DFT results

compound; symmetry; system; experimental value; theory; cell volume per atom [Å^3/atom]
FFeO3Ti; P2_1; -; -; r2SCAN+U; 10.8
Ga5Ge2; C2/m; -; -; r2SCAN; 24.6
ScFeSi; P-62m; -; -; r2SCAN; 15.6
Al2Co; Cmmm; no spin; -; r2SCAN; 12.8
Ir2Si3; Pca2_1; -; -; r2SCAN; 14.4
Sb3SnSrY; Cmcm; -; -; r2SCAN; 33.1
In5Pd7; Immm; -; -; r2SCAN; 17.0
O3-CoNaO2; R-3m; -; -; r2SCAN; 9.3
Ni2WO5; P-1; -; -; r2SCAN+U; 10.9
black As; -; -; volume 22.43 Å³/atom (diffraction); r2SCAN+rVV10; 23.5
As2Zn3; R-3; -; As2Zn3 (Pn-3m): volume 19.61 Å³/atom (diffraction); r2SCAN; 20.2
FeMgNiSe4Sn; P4mm; -; -; r2SCAN+rVV10; 21.5
MgPd5P4; P2/m; -; -; r2SCAN+rVV10; 15.7
CoMoN3Sr; P2_1/c; -; -; r2SCAN; 14.6
Co2PtSb; I-4m2; -; -; r2SCAN; 14.3
CaRuInGe2; I4/mmm; -; -; r2SCAN; 21.0